DFT results

| Crystal | Space group | System | Theory | Remark | Valence band maximum below the vacuum level [eV] | measured |
|---|---|---|---|---|---|---|
| (010) K₂BeO₂ surface | P2₁/c, monoclinic | 8.6 Å film | HSEsol | - | 4.31 | - |
| PtSe₂Br₂ | C2/m, monoclinic | 2D slab, 2 layers | optB88-vdW | - | 6.16 | - |
| Cs2Al2P2S | C2/m | (110) surface, 11.2 Å film | LDA | - | 3.40 | - |
| (100) Nb₃AsP₂ surface | Fdd2, orthorhombic | 3.6 Å film | MGGAC | - | 4.62 | - |
| (001) Bi₂SSe₂ surface | Pnma, orthorhombic | 11.5 Å film | r²SCAN+rVV10 | - | 5.68 | - |
| (100) Al₃PAs₂ surface | I-4m2, tetragonal | 4.0 Å film | HSE12 | - | 6.38 | - |
| (001) Ca₂BN₂F surface | Pnma, orthorhombic | 5.0 Å film | GGA-PBEsol | - | 3.56 | - |
| PbTe2 | Pa-3 | (001) surface, 11.4 Å film | r²SCAN | - | 4.38 | - |
| Cu2InAlS4 | I-42m | (100) surface, 10.8 Å film | GGA-PBEsol | - | 4.82 | - |
| (100) SnS surface | P4/nmm, tetragonal | 10.4 Å film | GGA-PBEsol | - | 4.33 | SnS (orthorhombic (GeS-type, Pnma)): ionisation energy 4.87 eV ((100) face, XPS secondary cut-off) |
| SnPt₂S₂Se₄ | C2/m, monoclinic | 2D slab, 2 layers | TM | - | 5.75 | - |
| UO₂F₂ | - | 2D slab | BEEF-vdW | - | 9.30 | - |
| (001) CsHg₂GaSe₄ surface | I222, orthorhombic | 13.7 Å film | LDA | - | 5.35 | - |
| KNa₂VO₄ | - | (100) slab, about 14 Å thick (on the ordered crystal's own axes), with S for the outermost O | vdW-DF3-opt2 | - | 6.51 | - |
| (001) CdHfF₆ surface | Fm-3m, cubic | 8.4 Å film | optPBE-vdW | - | 10.10 | - |
| InSeO3F | P-1 | (010) surface, 12.4 Å film | GGA-PBEsol | - | 6.98 | - |
| (11-20) CsBrF₆ surface | R-3m, rhombohedral | 8.6 Å film | r²SCAN-L | - | 7.81 | - |
| ZrP₂O₆F₂ | - | V_F⁰ in a sheet, 33-atom cell | r²SCAN+D3(BJ)-ATM | doubtful | 6.73 | - |
| CdZn2SeTe2 | I-4m2 | (100) surface, 4.3 Å film | r²SCAN | - | 5.46 | - |
| ordered HfS₀.₅Se₁.₅ | - | 2D slab | HLE17 | - | 7.35 | - |
| (001) K₂SbBr₅ surface | C2, monoclinic | 15.7 Å film | r²SCAN | - | 5.92 | - |
| (11-20) HgZn₃STe₃ surface | P3m1, trigonal | 8.5 Å film | HSE12s | - | 5.76 | - |
| KPdH | Cmcm | (100) surface, 10.9 Å film | HISS+SOC | - | 3.86 | - |
| MgV₂O₂F₈ | C2/m, monoclinic | 2D slab, 3 layers | r²SCAN+D3(BJ) | - | 10.22 | - |
| KCuO2 | - | (100) film, about 9 Å thick, with Rb for the outermost K | r²SCAN | - | 3.46 | - |
| 2H-WTe₂ | P6₃/mmc, hexagonal | 2D slab, 1 layer | rev-vdW-DF2 | - | 4.91 | - |
| (100) Y₂VAsO₈ surface | I-4m2, tetragonal | 3.5 Å film | rSCAN | - | 7.49 | - |
| (010) LiCaGaN₂ surface | P2₁/c, monoclinic | 10.3 Å film | r²SCAN | - | 4.01 | - |
| (10-10) Fr₂HCl surface | R-3m, rhombohedral | 8.2 Å film | r²SCAN | - | 2.93 | - |
| WMoSeTe₃ | - | 2D slab | r²SCAN | doubtful | 5.19 | - |
| (10-10) Li₃CeSb₂ surface | P-3m1, trigonal | 7.9 Å film | r²SCAN | - | 3.83 | - |
| (001) Ba₂HfO₄ surface | I4/mmm, tetragonal | 6.7 Å film | HSE06@PBE | - | 4.82 | - |